Simulation summary

HSEsol predicts that the Zn_In defect (site 1 of 2) in Rh2O3(III)-type In₂O₃ (1 out of 16) has a theoretical largest gap near E_F of 1.406 eV, a theoretical energy gap between occupied and unoccupied states of 0.311 eV, a total magnetic moment per cell of 1 μB and a maximum atom-resolved spin moment of 0.251 μB. Experimentally, undoped In2O3 (cubic bixbyite, Ia-3) has an optical gap of 3.75 eV.
GGA-PBE predicts that In substituting for Cd in CdP2 in I4122 (1 in 8) has a theoretical largest gap near E_F of 0.476 eV and a theoretical energy gap between occupied and unoccupied states of 0.000 eV. As measured, undoped CdP2 (P43212) has a band gap of 2.06 eV (single crystal, 300 K).
r2SCAN meta-GGA gives the Va_Cd⁰ defect in Cd₃ZnS₄ in P4̄3m, cubic (calculated in a cell of 32 atoms) (remark: doubtful: the moment doesn't fit the electron count, so bands are partly filled on this k-mesh) a theoretical largest gap near E_F of 1.754 eV and a theoretical energy gap between occupied and unoccupied states of 0.000 eV.
GGA-PBEsol predicts that the Ge_N defect in nitratine (NaNO₃) (25% Ge-doped) has a theoretical largest gap near E_F of 2.618 eV and a theoretical energy gap between occupied and unoccupied states of 0.000 eV.